Simulation summary

compound	space group	case	functional	remark	result	lab value
ordered Hg0.5Zn0.5S	Pmc2_1	-	PBEsol	-	energy of formation -0.50 eV per atom	-
Ba2SiS4 (barium thiosilicate)	Ama2	Sb(Si), on 1 of 4 sublattice sites	MGGAC	-	net spin moment of the cell 1 μB; largest spin moment on one atom 0.197 μB	-
h-BN	P63/mmc	-	rev-vdW-DF2	-	volume 8.9 Å³ per atom	volume = 9.04 Å³/atom (diffraction)
SrAl4O7 (strontium dialuminate)	C2/c	Pb(Al) (site 1 of 2), on 1 of 16 sublattice sites	GAM	-	net spin moment of the cell 0.999 μB; largest spin moment on one atom 0.242 μB	-
Li2PbGeSe4	I-42m	(100) surface, 6.8 Å film	HSE06	-	surface energy 0.27 J/m²	-
c-Zr3N4	I-43d	-	vdW-DF3-opt2	-	theoretical widest gap near the Fermi level 0.752 eV; theoretical gap between filled and empty levels 0.752 eV	band gap = 1.6 eV (cubic (c-Zr3N4))
In6PAs2Sb3	Cm	As(i)⁰, cell size N_atoms = 24	PBEsol	doubtful: it relaxed to a cell whose proportions differ from the given one's by over 8%	net spin moment of the cell 0.223 μB; largest spin moment on one atom 0.051 μB	-
Rh6VTi5	Immm	(001) slab, slab thickness = 6.0 Å	HSE06	-	theoretical band gap 0.00 eV	-
Ag3PTe4	Pmn21	(100) surface, 8.7 Å film	GAM	-	ionization potential 4.42 eV	-
Zn3HgSe2Te2	P3m1	In(Zn) (next to 4 Se), on 1 of 12 sublattice sites	HSE06	-	theoretical gap between filled and empty levels 0.000 eV	-
Cd7MgSe6Te2	C2	Li(i)⁰, cell size N_atoms = 32	r2SCAN-L	-	theoretical widest gap near the Fermi level 1.007 eV; theoretical gap between filled and empty levels 0.000 eV	-
BaNb7O9	P4/mmm	Ga substituting for Nb (site 3 of 3), 1 in 14	r2SCAN+D3(BJ)	-	substitution energy 2.36 eV	-